First-principles data

At the DFT-r2SCAN level, lithium tungsten nitride (Li3W2N4) [R-3m] shows a mean atomic volume of 10 Å³/atom.
At the DFT-r2SCAN level, Na3Zr2Sn2N5 [R3m] shows a volumetric mass density of 5.11 g/cm³ and an atomisation energy per atom of 4.63 eV atom⁻¹.
According to DFT-HSE06, scandium aluminum oxide (ScAl3O6) [R3] has a computed minimum direct energy gap of 7.21 eV.
At the DFT-r2SCAN level, Er7Si2Po2 [Imm2] (element: F) shows a magnitude of the volume change per added F atom of 3.7 Å³.
According to r²SCAN with independent particles and HSE06's gap, potassium zinc phosphide (KZnP) [P63/mmc] (gap: HSE06, wavelength: 589, thickness: 500) has a difference in optical absorption threshold between polarizations of 1.23 eV, a linear absorption coefficient at a wavelength of 589 nm of 3.62 per μm, a theoretical maximum solar cell efficiency for a film 500 nm thick of 27.2 % and a high-frequency dielectric constant ε∞ in the independent-particle approximation of 6.85.
At the DFT-r2SCAN level, Eu3Ga8 [Immm] shows a heat of formation of -0.6 eV atom⁻¹.
According to DFT-r2SCAN, cesium platinum carbide (Cs2PtC2) [P-3m1] has a volumetric mass density of 5.51 g/cm³ and an atomisation energy per atom of 4.63 eV atom⁻¹.
According to r²SCAN+rVV10, NiAs-type chromous sulfide [P63/mmc] has a magnetization M of 0.0 μ_B/atom.
According to DFT-PBE, Li2AlB2F2 [R3m] has a heat of formation of -1.4 eV atom⁻¹.
According to DFT-HSE06, Tl2ZrF6 [P-3m1] has a computed VBM–CBM gap of 6.0 eV.
At the r²SCAN+U fit to orders level, Sr2CrO4Cl [Pbcm] shows a spin-wave bandwidth from exchange constants fitted to magnetic orderings of 3 meV, a Curie-Weiss temperature from energy mapping of 3 K and a spin-wave stiffness D from energy mapping of 10 meV Å².
According to DFT-r2SCAN, strontium manganese germanide (Sr2MnGe2) [Cmcm] has a mean atomic volume of 26 Å³/atom.
According to r²SCAN+rVV10, RuC3O4Br2 [Cm] has a heat of formation of -0.9 eV atom⁻¹.
At the r²SCAN linear response level, Li2Mg4NiMnO8 [I4/mmm] (transition: Curie) shows a magnon band width W_mag (linear-response method) of 231 meV.
According to PBEsol+DMFT at 600 K, manganese molybdenum oxide (Mn2MoO4) [Fd-3m] (double counting: following, kelvin: 600) has a share of the density of states projected onto magnetic ions at the poorer edge of that gap of 69 %.
At the DFT-r2SCAN level, barium disulfate (BaS2O7) [P-1] shows a heat of formation of -1.9 eV atom⁻¹.
At the DFT-r2SCAN level, cobalt rhodium germanide (CoRhGe2) [Pmn21] shows a volumetric mass density of 9.00 g/cm³, an atomisation energy per atom of 4.77 eV atom⁻¹ and a density of states at the Fermi level of 0.351 per eV per atom.
According to r²SCAN+rVV10, potassium cobalt bromide (K2CoBr4) [P21/m] has a heat of formation of -1.4 eV atom⁻¹.
Experiment gives Mn4Ta2O9 (P-3c1) an ordered moment of 4.8 μB (trigonal corundum-derived, for Mn, 1 K, powder neutron diffraction). At the r²SCAN+U level, manganese tantalum oxide (Mn4Ta2O9) [P-3c1] shows a maximum local magnetic moment of 4.22 μB, a Js of 0.00 T and a min(E_non-FM) − EFM of -40 meV per magnetic atom.
At the DFT-r2SCAN level, PbSbO2I [Cmcm] shows a r2SCAN electronic dielectric constant of 6.50.
According to DFT-r2SCAN, gadolinium niobium nitride (Gd2Nb3N5) [P63/mmc] has a modulus of elasticity in shear of 162 GPa and a Young's modulus of elasticity of 402 GPa.
At the DFT-r2SCAN level, potassium tantalum selenide (KTaSe3) [R3m] shows a magnetization M of 0.0 μ_B/atom.
At the r²SCAN+rVV10 level, CoMnPN3 [Cc] shows a maximum local magnetic moment of 3.53 μB, a Js of 0.00 T and a min(E_non-FM) − EFM of -326 meV per magnetic atom.
At the DFT-PBE level, the Na-Bi compound Na7Bi2 [Pn-3m] shows a magnetization M of 0.0 μ_B/atom.